Computed values

DFT-LDA run on AlGaP2 (space group P3m1) finished: volume per atom = 19.9 Å^3/atom
DFT (PBEsol) run on Li3Fe3PtO8 (space group R-3m) (remark: not the ground state) finished: volume per atom = 9.8 Å^3/atom
DFT (PBE) run on Ag3Sb (space group Pmm2) finished: volume per atom = 20.1 Å^3/atom [measured: volume 18.93 Å³/atom (diffraction)]
DFT (PBEsol) run on Zn2SSe (space group #156) finished: volume per atom = 20.8 Å^3/atom